Computed values

Q: What does r²SCAN+rVV10 give for the (100) surface of La2Bi4O9 (space group C2)?
A: The surface energy is 0.16 J/m².

Task: estimate the DFT-r2SCAN result for Ti4V3 (space group P2_1/m).
Answer: largest atomic moment 2.06 μB, magnetisation 0.00 T and size of the spin polarisation at Fermi level 0.00 %

Q: What does DFT-r2SCAN give for Pd3Te2Se6 (space group R-3)?
A: The magnetic moment is 0.00 μB per atom.

Task: estimate the r²SCAN+rVV10 result for dihafnium selenide (Hf2Se) (space group Pnnm) (wavelength: 633, thickness: 10).
Answer: mean absorption of a small sphere in water from 400 to 700 nm 13.5 μm² per μm³, mean absorption of a small sphere in water from 700 to 1350 nm 5.1 μm² per μm³ and mean ε2 of the transitions between bands from 800 to 2500 nm 32.4

Q: What does DFT-PBEsol give for NbWB (space group Cmcm)?
A: The shear modulus is 180 GPa and the Young's modulus is 450 GPa.

When AgAlSe2 (I-42d) is measured, the band gap is 2.55 eV and the density is 5.07 g/cm³ (chalcopyrite, X-ray).
Task: estimate the DFT-HSE06 result for chalcopyrite silver aluminum selenide.
Answer: calculated least direct gap 2.30 eV, calculated band gap with spin-orbit coupling 2.25 eV, density 4.90 g/cm³ and energy above competing phases -75 meV/atom

Q: What does DFT-HSE06 give for Ag2ZnSiSe2S2 (space group C2)?
A: The magnetic moment is 0.00 μB per atom.

Task: estimate the r²SCAN, with independent particles result for LiPd2Sn (space group Fm-3m).
Answer: film's extinction coefficient k at 193 nm 1.28 and film's refractive index n at 193 nm 1.48

Task: estimate the DFT-r2SCAN result for Ti2NbBi(221) (space group P4_2/mmc).
Answer: work function 3.76 eV

Q: What does PBEsol, with HSE06's band energies give for ordered Mg0.5Zn0.5S (space group Pna2_1) (carriers: electrons)?
A: The electron mobility from full matrix elements, along the best axis is 280 cm²/(V s), the weighted electron mobility, the mobility times the density-of-states mass to the power 3/2 is 32 cm²/(V s), the momentum relaxation time of electrons is 39 fs, the size of the Seebeck coefficient with 10¹⁸ electrons per cm³, by that model is 270 μV/K, the acoustic phonons' share of the electrons' resistance, to the nearest 5% is 5 % and the electrons' density-of-states mass on HSE06's bands is 0.24 mₑ.

Q: What does DFT-r2SCAN give for Sr2CdP2(130) (space group Cmc2_1)?
A: The ionization energy is 3.41 eV.

Q: What does DFT-r2SCAN give for cesium silver indium chloride double perovskite(111) (space group Fm-3m) (remark: may be polar)?
A: The surface energy is 0.39 J/m².

Experimentally, CaTa2O6 (phase not stated) has a band gap of 4.0 eV.
Q: What does G0W0 with spin-orbit coupling give for CaTa2O6 (space group Pnma)?
A: The calculated band gap is 5.52 eV.

Task: estimate the strained cells' levels (r²SCAN, without spin-orbit coupling) result for strontium indate (SrIn2O4) (space group Pnma).
Answer: electrons' deformation potential 5.4 eV

Q: What does DFT-r2SCAN give for nickel chromate (NiCrO4) (space group Cmcm)?
A: The magnetic moment is 0.00 μB per atom.

Q: What does Boltzmann equation in r²SCAN+rVV10 give for Bi2OS2 (space group P4/nmm)?
A: The share of the lattice thermal conductivity that is tunnelling between modes at 300 K by the Boltzmann equation in r2SCAN is 9.00 %, the ratio of the best direction's lattice thermal conductivity to the worst's at 300 K by the Boltzmann equation in r2SCAN is 4.16, the lattice thermal conductivity in its worst direction at 300 K by the Boltzmann equation in r2SCAN is 0.94 W/(m K), the mean width of the phonons, as a share of their frequency, at 300 K by the Boltzmann equation in r2SCAN is 5.00 % and the mean lattice thermal conductivity at 300 K by the Boltzmann equation in r2SCAN is 2.91 W/(m K).

Q: What does DFT-r2SCAN give for CaCu5-type YCu5(30-31)?
A: The surface energy is 1.57 J/m².

Q: What does r²SCAN, for the best-conducting or the mean polarisation give for full-Heusler Co2MnSn (remark: above a zero of ε1 at 1.30 eV that is too damped to count)?
A: The energy of the lowest plasmon for the best-conducting or the mean polarisation is 14.87 eV.

Task: estimate the r²SCAN+U result for RbMnIO6 (space group P312) (remark: without scattering by spins).
Answer: lattice thermal conductivity along a at 300 K by the Boltzmann equation in r2SCAN+U 9.31 W/(m K), lattice thermal conductivity along b at 300 K by the Boltzmann equation in r2SCAN+U 9.31 W/(m K), lattice thermal conductivity along c at 300 K by the Boltzmann equation in r2SCAN+U 1.34 W/(m K), lattice thermal conductivity in its best direction at 300 K by the Boltzmann equation in r2SCAN+U 9.31 W/(m K) and mean lattice thermal conductivity with one isotope of each element at 300 K by the Boltzmann equation in r2SCAN+U 6.68 W/(m K)

Task: estimate the DFT-HSE06 result for Ra2Mn2Bi2O (space group P63/mmc).
Answer: calculated band gap 1.29 eV

Q: What does DFT-r2SCAN give for the (110) surface of Sc2WO6 (space group P42/mnm)?
A: The surface energy is 0.94 J/m².

Q: What does r²SCAN+DMFT at 600 K with a fixed double counting give for Gd2Co3Ga9 (space group Cmcm)?
A: The resistivity's change with a tenth of the assumed scattering rate is 86 %.

Q: What does r²SCAN+D4 give for Bi10Te3 (space group R-3m)?
A: The shear modulus is 17 GPa and the Young's modulus is 43 GPa.

As measured, Si2ON2 (Cmc21) has a volume of 11.82 Å³/atom (diffraction).
Task: estimate the DFT-PBEsol result for sinoite (disilicon dinitride oxide).
Answer: volume 12.0 Å³ per atom

Experimentally, MnSb2O6 (P321) has an ordered moment of 4.12 μB (for Mn, 6 K, neutron powder diffraction) and a saturation moment per atom of 0.5444 μB (trigonal chiral layered, powder, in a saturating field, 2.4 K, pulsed-field magnetisation).
Q: What does r²SCAN+U give for manganese antimonate (MnSb2O6) (space group P321) (remark: the magnetic order is undecided)?
A: The largest atomic moment is 4.23 μB, the magnetisation is 0.18 T and the lead of parallel spins over the best other order is -4 meV per magnetic atom.

Task: estimate the DFT-r2SCAN result for ZrTiIr (space group Imma).
Answer: shear modulus 83 GPa and Young's modulus 216 GPa

Task: estimate the DFT-r2SCAN result for BaCu2Te2 (space group Pnma).
Answer: magnetic moment 0.00 μB per atom

Q: What does HSE06, of the electrons alone, at long wavelengths give for Rb2AgLuF6 (space group I4/m)?
A: The birefringence is 0.007 and the refractive index is 1.462.

Q: What does DFT-r2SCAN give for ZnBe2S3 (space group Fdd2)?
A: The volume is 16.0 Å³ per atom.

Q: What does DFT-r2SCAN give for PrIrIn2 (space group Cmcm)?
A: The formation energy is -0.66 eV per atom.

Q: What does HSE06 with spin-orbit coupling where it matters, at 300 K give for ordered Cd0.5Zn0.5GeP2 (space group I-4) (carriers: electrons)?
A: The density-of-states mass of the electrons in HSE06 is 0.43 mₑ.

Task: estimate the DFT-r2SCAN result for ScAlCO (space group R-3m).
Answer: density 3.58 g/cm³, energy above competing phases 15 meV/atom and cohesive energy 6.43 eV/atom